Computed values

formula & symmetry & case & theory & remark & result & lab value \\
\hline
CsRbLa2O4 & P-6m2 & - & SevenNet-l3i5 (machine-learned potential) & - & formation enthalpy -2.61 eV per atom & - \\
orthorhombic Y$_4$Co$_3$Zn intermetallic & Pmm2, No. 25 & ε$_{biax}$ = -1% in the (010) plane & r2SCAN & doubtful: it relaxed to a cell whose proportions differ from the given one's by over 8% & mean atomic volume 21.4 Å^3/atom & - \\
triclinic In$_5$As$_2$P$_2$Sb & P1, No. 1 & P1 configuration, 67% heteroatomic pairs & r2SCAN & - & theoretical VBM–CBM gap 0.39 eV & - \\
Sc6AsN5 & P31m & - & PBEsol & - & theoretical E$_g$^dir 1.747 eV & - \\
hexagonal cobalt titanium silicide (Co$_6$TiSi$_4$) & P$\bar{6}$m2, No. 187 & pressure: 4 GPa & WC & - & DOS within ~0.4 eV of E$_F$ 0.728 states/eV per atom & - \\
cubic LaIr$_2$ intermetallic & Fd$\bar{3}$m, No. 227 & - & mBEEF & - & mean atomic volume 18.3 Å^3/atom & volume = 18.92 Å³/atom (diffraction) \\
PtNi3Si2 & P-6m2 & - & r2SCAN & - & DOS within ~0.2 eV of E$_F$ 0.535 states/eV per atom & - \\
triclinic C$_{18}$H$_{14}$O$_2$Se$_2$ & P$\bar{1}$, No. 2 & ε$_{biax}$ = +1.5% in the (001) plane & r²SCAN+D4 & - & mean atomic volume 10.9 Å^3/atom & - \\